orthopyroxene MnGeO3 | LDA | heat of formation -1.7 eV atom⁻¹
O'3-NaNiO2 (No. 12) | r2SCANh | heat of formation -1.5 eV atom⁻¹
monoclinic InSb2S4Cl (No. 12) | RPBE (remark: it relaxed far from the starting structure) | heat of formation -0.4 eV atom⁻¹
hexagonal Cr2GaC (No. 194) | BEEF-vdW | heat of formation -0.1 eV atom⁻¹
olivine-type Cd2GeO4 (Pnma) | revPBE+D3 | heat of formation -1.3 eV atom⁻¹
zircon-type LuPO4 (No. 141) | BLYP | heat of formation -3.0 eV atom⁻¹ [observed: formation enthalpy = -3.378 eV/atom (powder, 298.15 K, oxide-melt solution calorimetry)]
CaB3O3(OH)5·4H2O (P21/c) | r2SCAN+D3 | heat of formation -1.7 eV atom⁻¹
rutile MgF2 (P42/mnm) | vdW-DF2 | heat of formation -3.9 eV atom⁻¹ [observed: formation enthalpy = -1124.2 kJ/mol, or -3.8839 eV/atom (298 K)]
CsTmZnTe3 (Cmcm) | BLYP | heat of formation -1.2 eV atom⁻¹
Cs2AgInCl6 double perovskite (Fm-3m) | PBEsol | heat of formation -1.5 eV atom⁻¹
C15 HfZn2 (No. 227) | PBE0 | heat of formation -0.2 eV atom⁻¹
hexagonal Ce3Al | RPBE | heat of formation -0.2 eV atom⁻¹ [observed: formation enthalpy = -110 kJ/mol (give or take 0.02, at 300 K, by direct isoperibol calorimetry)]
tetragonal Ba2ZrS4 (No. 139) | HSE06 | heat of formation -2.1 eV atom⁻¹
monoclinic SrCrO4 | r2SCAN0 | heat of formation -2.3 eV atom⁻¹ [observed: formation enthalpy = -1435 kJ/mol (monoclinic)]
hexagonal CaZnOS (No. 186) | HSEsol | heat of formation -2.0 eV atom⁻¹
TlBiTe2 (R-3m) | r2SCAN+D3 | heat of formation -0.3 eV atom⁻¹
hexagonal ErSi2 (No. 191) | rVV10 | heat of formation -0.4 eV atom⁻¹
sulvanite (Cu3VS4) | r2SCAN+D3 | heat of formation -0.7 eV atom⁻¹
tetragonal FeGa3 (No. 136) | r²SCAN | heat of formation -0.1 eV atom⁻¹ [observed: formation enthalpy = -99.2 kJ/mol (powder, 298 K, direct synthesis calorimetry)]
MnP-type PdGe (Pnma) | MACE-MPA-0 (a learned potential that was trained on PBE), at its own relaxed structure and not DFT's | heat of formation -0.5 eV atom⁻¹
hexagonal YNiAl (No. 189) | PET-OMATPES (a learned potential that was trained on r2SCAN), at its own relaxed structure and not DFT's | heat of formation -0.6 eV atom⁻¹
β-tungsten oxide (W10O29) | r2SCAN, corrected for spin-orbit coupling | heat of formation -2.3 eV atom⁻¹ [observed: formation enthalpy = -16200 kJ/mol for W20O58, or -2.15 eV/atom (monoclinic)]
A15 Cr3Ga | r²SCAN | heat of formation 0.0 eV atom⁻¹ [observed: formation enthalpy = -47.1 kJ/mol (give or take 0.019, by high-temperature direct synthesis calorimetry)]
orthorhombic RuGa2 (No. 70) | r²SCAN | heat of formation -0.4 eV atom⁻¹ [observed: formation enthalpy = -123 kJ/mol (give or take 0.017, by direct synthesis calorimetry)]